DFT results

HSE run on Zn2SnO4 [P4122] finished: volume per atom = 12 A^3/atom
r²SCAN run on Hf4MnO14Rb3Rh2 [P-1] finished: volume per atom = 17 A^3/atom
r²SCAN+rVV10 run on Ti14V8SiCH3Se42 [R3] finished: volume per atom = 22 A^3/atom
r²SCAN run on Zn7Ni8Mn(CN)32 [P-42m] finished: volume per atom = 18 A^3/atom
r²SCAN run on HfNi2Ta3 [Fmm2] finished: volume per atom = 16 A^3/atom
r²SCAN run on CaO8P2Th [Pc] finished: volume per atom = 12 A^3/atom
r²SCAN run on Bi2C2Zr3 [R-3m] finished: volume per atom = 20 A^3/atom
r²SCAN+U+rVV10 run on K2Cu7Sn2O12 [C2/m] finished: volume per atom = 14 A^3/atom
r²SCAN+rVV10 run on Mo3S4Sr [P-1] finished: volume per atom = 20 A^3/atom
r²SCAN run on P2Sc2Se2TlZr [R-3m] finished: volume per atom = 22 A^3/atom
r²SCAN+rVV10 run on Rb5Hf24Cl29 [C2/m] finished: volume per atom = 25 A^3/atom
HSE run on Mg7O40PbPdSn15 [Pm] finished: volume per atom = 13 A^3/atom
OFR2 run on AlRu2Ti [Pmma] finished: volume per atom = 14 A^3/atom
r²SCAN run on Li2O5Si2 [P2/c] finished: volume per atom = 12 A^3/atom; vs lab value: Li2O5Si2 (Ccc2): volume = 11.23 Å³/atom (293 K, diffraction)
r²SCAN run on Li10Ni9Ta4O24 [P1] finished: volume per atom = 9 A^3/atom
r²SCAN run on C12Hf5Ta3W4 [C2/m] finished: volume per atom = 11 A^3/atom